Crystal  Space group  experiment  Theory  Remark  Result
orthorhombic Cs₂NaTlAs₂  Ibam, no. 72  -  HSE06  -  calculated least direct gap 1.23 eV; calculated band gap with spin-orbit coupling 1.03 eV; calculated least direct gap with spin-orbit coupling 1.15 eV
tetragonal RaSrF₄  I4₁/amd, no. 141  -  HSE06  -  calculated least direct gap 8.38 eV; calculated band gap with spin-orbit coupling 7.89 eV; calculated least direct gap with spin-orbit coupling 8.02 eV
monoclinic Bi₃Mn₂O₇  P2₁, no. 4  -  r²SCAN+U  -  calculated least direct gap 1.72 eV; calculated band gap with spin-orbit coupling 1.39 eV
rhombohedral bismuth nickel oxide (BiNiO₃)  R3, no. 146  BiNiO3 (triclinic distorted perovskite, P-1): band gap 1.1 eV (powder, soft X-ray emission and absorption)  HSE06  -  calculated least direct gap 1.93 eV; calculated band gap with spin-orbit coupling 1.60 eV
rhombohedral Rb₅CuP₂  R3̄m, no. 166  -  r²SCAN+rVV10  -  calculated least direct gap 1.50 eV
triclinic C₂₂H₂₆O₄  P1̄, no. 2  -  HSE06  -  calculated least direct gap 3.60 eV; calculated band gap with spin-orbit coupling 3.60 eV
orthorhombic NaAlCrF₆  Imma, no. 74  -  HSE06  -  calculated least direct gap 3.93 eV
tetragonal CuAuIn₂Te₄  I4̄2m, no. 121  -  HSE06  -  calculated least direct gap 0.45 eV; calculated band gap with spin-orbit coupling 0.22 eV; calculated least direct gap with spin-orbit coupling 0.22 eV
monoclinic Na₂CaZrSe₄  P2/m, no. 10  -  HSE06  -  calculated least direct gap 1.41 eV; calculated band gap with spin-orbit coupling 1.34 eV
monoclinic Ca₂HfVO₆  P2₁/c, no. 14  -  HSE06  -  calculated least direct gap 2.59 eV; calculated band gap with spin-orbit coupling 2.52 eV
orthorhombic Sr₂ZnBiAs  Cmc2₁, no. 36  -  HSE06  -  calculated least direct gap 0.86 eV; calculated band gap with spin-orbit coupling 0.33 eV; calculated least direct gap with spin-orbit coupling 0.62 eV
monoclinic Na₂Er₂HfS₆  C2/m, no. 12  -  HSE06  4f levels left out  calculated least direct gap 3.29 eV; calculated band gap with spin-orbit coupling 2.83 eV; calculated least direct gap with spin-orbit coupling 3.27 eV
orthorhombic Sr₂FeAlO₅  Cmc2₁, no. 36  -  HSE06  -  calculated least direct gap 3.65 eV
monoclinic NdBiI₆  C2, no. 5  -  HSE06  4f levels left out  calculated least direct gap 3.66 eV
triclinic C₃₄H₃₀O₈  P1̄, no. 2  -  HSE06  -  calculated least direct gap 2.90 eV; calculated band gap with spin-orbit coupling 2.90 eV
monoclinic LiPa₂O₅  C2/c, no. 15  -  HSE06  -  calculated least direct gap 0.40 eV
triclinic BaCr₂AsO₁₀  P1̄, no. 2  -  HSE06  -  calculated least direct gap 4.12 eV; calculated band gap with spin-orbit coupling 4.08 eV
rhombohedral Sr₃LaTa₃O₁₂  R3m, no. 160  -  r2SCAN  -  calculated least direct gap 3.83 eV; calculated band gap with spin-orbit coupling 3.71 eV
monoclinic La₃Cr₂AmV₂O₁₂  P2, no. 3  -  r²SCAN+U  -  calculated least direct gap 0.45 eV; calculated band gap with spin-orbit coupling 0.45 eV
triclinic AuAlBr₃Cl  P1, no. 1  -  HSE06  -  calculated least direct gap 4.40 eV; calculated band gap with spin-orbit coupling 3.42 eV; calculated least direct gap with spin-orbit coupling 4.24 eV
AgPd2F11  Ibam  -  r²SCAN+rVV10  -  calculated least direct gap 0.26 eV
monoclinic C₃H₅N₁₃O₂  C2/c, no. 15  -  HSE06  -  calculated least direct gap 4.58 eV; calculated band gap with spin-orbit coupling 4.58 eV
RbB3O5  P212121  -  HSE06  -  calculated least direct gap 7.24 eV; calculated band gap with spin-orbit coupling 7.21 eV
monoclinic SrBSe₃  P2₁/c, no. 14  -  HSE06  -  calculated least direct gap 1.97 eV; calculated band gap with spin-orbit coupling 1.96 eV